Calculated properties

At the r²SCAN level, CaPd2Al3 (#191) shows a formation energy of -0.8 eV/atom.
At the r²SCAN level, Ba2Sb2O5 (#62) shows a magnetic moment of 0.0 μB/atom.
According to r²SCAN, Cs2K2Cd3O5 (#2) has a bulk modulus of 44 GPa.
Experiment gives SiC (P63mc) a band gap of 3.02 eV (6-layer polytype, optical). According to G0W0 with the Wannier-Mott model (from r²SCAN), moissanite-6H (SiC) (remark: estimated for the indirect exciton, with the direct one at 4.37 eV, and with the binding by the Wannier-Mott model) has a calculated optical gap by G0W0 and the Bethe-Salpeter equation of 3.17 eV.
According to r²SCAN, a Sr8Hf7WN16(1 2 -1) slab (#12) has a work function of 1.6 eV.
According to r²SCAN, a CuV2O6(1 0 1) slab (#2) (remark: on (101), next to Cu and O) has a barrier to splitting gaseous H2 in r2SCAN of 0.867 eV and a transition-state energy for splitting H2 in r2SCAN of 0.87 eV.
According to r²SCAN, Al24WB7N32 (#1) (remark: the magnetic order is undecided) has a magnetic moment of 0.0 μB/atom.
At the r²SCAN+rVV10 level, Mn in an interstitial position in Hg2Cd2ZnTe5 (#119) (remark: with one Hg atom pushed out of its site, may include the filling of a band, with the framework broken) shows a binding energy of one added Mn atom of -0.54 eV.
According to r²SCAN, Ag8Nb(BC4N4)7(CN)4 (#146) (remark: the magnetic order is undecided) has a largest atomic moment of 0.80 μB, a magnetisation of 0.02 T and a lead of parallel spins over the best other order of 0.0 meV per magnetic atom.
According to r²SCAN+U, GdMo5O8 (#14) has a density of 7.15 g/cm³ and an energy above competing phases of 200 meV/atom.
According to r²SCAN+rVV10, a BiInS2(1 1 1) slab (#63) has a surface energy of 0.3 J/m2.
At the r²SCAN level, Cu2B2Se3S (#5) shows a volume of 16 Å³/atom.
At the r²SCAN+rVV10 level, an AgCuZnGeTe4(1 0 1) slab (#82) shows a surface energy of 0.5 J/m2.
At the r²SCAN level, Pd3Ge4 (#166) shows a density of 8.31 g/cm³, an energy above competing phases of 125 meV/atom, a cohesive energy of 4.21 eV/atom and a states at Fermi level of 0.36 per eV per atom.
At the r²SCAN level, YPdPb (#189) shows a volume of 23 Å³/atom.
At the r²SCAN+rVV10 level, Mg3In (P63/mmc) shows a shear modulus of 16 GPa and a Young's modulus of 42 GPa.
According to HSE, CaZrO3 (#148) has a calculated least direct gap of 6.56 eV.
According to r²SCAN, a neutral Y vacancy in YRu4Sn6 (#121) (Y-rich) has a formation energy of 4.2 eV.
According to r²SCAN, K2NiF4-type Sr2MoO4 has a volume of 14 Å³/atom.
At the r²SCANh level, Bi16Zr7GeO40 (#8) shows a magnetic moment of 0.0 μB/atom.
At the r²SCAN+rVV10 level, ZnSnSbP (#9) shows a formation energy of -0.1 eV/atom.
At the r²SCAN+rVV10 level, SrSm2Se4 (#122) shows a volume of 26 Å³/atom.
According to r²SCAN+U, Li2Cr3TiO8 (#166) has a shear modulus of 78 GPa and a Young's modulus of 199 GPa.
At the GGA-PBEsol level, a MAX-phase Ti2GaC(0001) slab shows a surface energy of 2.2 J/m2.